Calculated properties

NaNbO3 (R3c) | DFT (PBE) | cell volume per atom: 12.4 Å^3/atom; vs experiment: volume 11.93 Å³/atom (84 K, diffraction)
silver subfluoride (Ag₂F) (P3̄m1, #164) | MACE-MPA-0 (machine-learned potential) | cell volume per atom: 15.4 Å^3/atom; vs experiment: volume 14.56 Å³/atom (diffraction)